Simulation summary

crystal  symmetry  system  method  remark  result  measured
matlockite-type BaFCl  P4/nmm  +1.6% biaxial strain in the (001) plane  PBE+D3(BJ)  -  V/N 23.8 Å3/atom  unstrained BaFCl (P4/nmm): volume 23.25 Å³/atom (diffraction)
LiNbO₃ (lithium niobate)  P4mm, No. 99  +2.25% [001]/[110] shear strain  revPBE  doubtful: it relaxed to a cell whose proportions differ from the given one's by over 8%  strain energy per atom 0.444 meV per atom; shear stress 0.471 GPa  -
As1 Bi1 F12 Li2  P1̄, No. 2  -0.5% axial strain in the [001] direction  GGA-PBE  -  V/N 13.8 Å3/atom  -
Pd2 Zn3  P4/mmm, No. 123  -  WC  -  theoretical electronic band gap 0.00 eV  -
O6 Pb1 Sr1 Ti2  I4mm, No. 107  -  GGA-PBEsol  -  V/N 12.1 Å3/atom  -
Sc8AlGaN10  R-3m  -  PET-OMAD-S (machine-learned potential)  -  ΔHf -1.81 eV atom⁻¹  -
As3 Be2 P1 Pb2  R3m, No. 160  -  r2SCAN meta-GGA  -  V/N 23.0 Å3/atom  -
Al2 N7 Y5  R3̄m, No. 166  lattice parameters set to Sc₅Al₂N₇ values  GGA-PBE  -  mean nearest-neighbour distance 2.188 Å; avg. NN distance at the Y site (6 neighbors) 2.260 Å  -
Ba1 Mg1 S2  R3̄m, No. 166  -  GGA-PBEsol  -  c13 40.49 GPa; c33 102.9 GPa; c44 34.80 GPa; Hill-averaged Poisson ratio 0.301; aggregate compressional wave velocity VP 4.883 km s⁻¹; polycrystalline shear wave velocity 2.607 km s⁻¹  -
As1 Ga1 In1 N1  Pm, No. 6  -0.5% axial strain in the [010] direction  GGA-PBEsol  -  V/N 18.5 Å3/atom  -
CuInO₂ (copper indium oxide)  P4mm, No. 99  at a pressure of 16 GPa  PET-OMat-S (machine-learned potential)  -  V/N 11.0 Å3/atom  CuInO2 (R-3m) at ambient pressure: volume 13.60 Å³/atom (diffraction)
As6 Ge5 Ni3  I4̄3m, No. 217  -  GGA-PBE  -  magnetic moment 0.00 μB/atom  -